Simulation summary

[PBEsol] GaAl₂Sb₃ (010) in No. 44, t_film = 19.6 Å: calculated lowest direct bandgap = 1.004 eV
[PBEsol] Li₃Mg₃Ag₂ in No. 38, Cd_Li center (site 1 of 2), substitution level 1/12: substitution energy E_sub = -0.2 eV
[PBE0@PBE] ordered GeS₀.₂Se₀.₂Te₀.₆ (010) in No. 8, t_film = 6.2 Å: ionization energy = 5.6 eV
[r²SCAN] BaS₂ in No. 15, v_Ba⁰ center, cell size N_atoms = 24: net spin magnetisation per cell = 2 Bohr magnetons, maximum spin magnetic moment on a single atom = 0.108 Bohr magnetons
[PBEsol] Hf₂TiMoC₄ in No. 12: E_form = -0.8 eV/atom
[PBE] alpha-MoSi2 in I4/mmm, (001) surface, 11.7 Å film: mean density of states in a window of roughly ±0.2 eV centred on EF = 0.339 states/eV per atom
[HSE03] In₂GaP₂As in No. 156: calculated lowest direct bandgap = 0.630 eV
[MACE-MPA-0 (machine-learned potential)] bcc Fe in Im-3m, (001) surface, 11.3 Å film: surface energy per unit area = 2.5 J/m2; vs lab value: Fe (Im-3m): mean surface energy 1.95 J/m²
[PBE] HfPdNi2Ge2 in P4mm, neutral Ni-on-Hf antisite, 24-atom cell, from the pure elements (remark: doubtful: it includes the strain energy of another functional's geometry): defect formation enthalpy ΔHf = 0.8 eV
[vdW-DF2] Ta₂VC₃ in No. 71: mean density of states in a window of roughly ±0.2 eV centred on EF = 0.457 states/eV per atom
[PBE] ordered Ge₁.₅Si₁.₅N₄ in No. 174, Geᵢ⁰ center, vs. pure elements, 28 atoms/cell: defect formation enthalpy ΔHf = 5.3 eV
[rev-vdW-DF2] ordered W₀.₅Mo₀.₅SeTe in No. 156, W_Te⁰ center (next to 3 Mo), cell size N_atoms = 24: calculated widest band gap in the vicinity of the Fermi level = 0.475 eV, calculated HOMO-LUMO gap = 0.000 eV
[TPSS] SnSSe in No. 12, nanosheet, 1 monolayer: EA = 5.2 eV
[r²SCAN] HfTaB₂ in No. 123: mean density of states in a window of roughly ±0.4 eV centred on EF = 0.314 states/eV per atom
[PBEsol] W₂MoSi₆, thin film exposing the (001) face, film thickness ca. 10 Å, Miller indices {100} in the underlying tetragonal lattice, Hf substitution at the outermost W positions: mean density of states in a window of roughly ±0.2 eV centred on EF = 0.514 states/eV per atom, maximum spin magnetic moment on a single atom = 0.012 Bohr magnetons
[PBE] B2 YCu (110), t_film = 7.4 Å: mean density of states in a window of roughly ±0.2 eV centred on EF = 0.916 states/eV per atom
[r²SCAN] LiZnSb in No. 59, +0.5% biaxial strain in the (100) plane: mean density of states in a window of roughly ±0.4 eV centred on EF = 0.062 states/eV per atom
[PBEsol] ordered W₀.₇₅Mo₀.₂₅ in No. 65, Zr_W center (site 4 of 4), x_Zr = 4.17%: mean density of states in a window of roughly ±0.4 eV centred on EF = 0.476 states/eV per atom
[PBEsol+D3(BJ)] Al₂GaP₃ in No. 156, Ga_P⁰ center (next to 1 Al and 3 Ga), vs. pure elements, 24 atoms/cell (remark: doubtful: it includes the strain energy of another functional's geometry): defect formation enthalpy ΔHf = 2.4 eV
[PBE] β-cristobalite SiO2 in I-42d, Ga substituting for Si, under +1% of biaxial strain in the (001) plane, 1 in 8: cell parameter a = 5.092 Å, c-axis length = 7.573 Å, mean dopant-site bond length (CN = 4) = 1.826 Å, relative change in volume per atom = 3.235 %
[PBEsol] Hf2SnSiO8 in P-1: effective mass of electrons = 0.55 m_e
[PET-OMat-S (machine-learned potential)] PbSi₂Ge₃ in No. 156: bulk modulus = 52 GPa
[PBE+rVV10L] ordered W₀.₅Mo₀.₅ (110) in No. 67, t_film = 7.7 Å (remark: doubtful: it includes the strain energy of another functional's geometry): surface energy per unit area = 3.7 J/m2
[HSE06@PBE] ReSSe in No. 2, nanosheet, 1 monolayer: calculated band-gap energy = 1.9 eV; vs lab value: bulk ReSSe (alloy, P-1): optical gap 1.39 eV (exciton peak in optical absorption)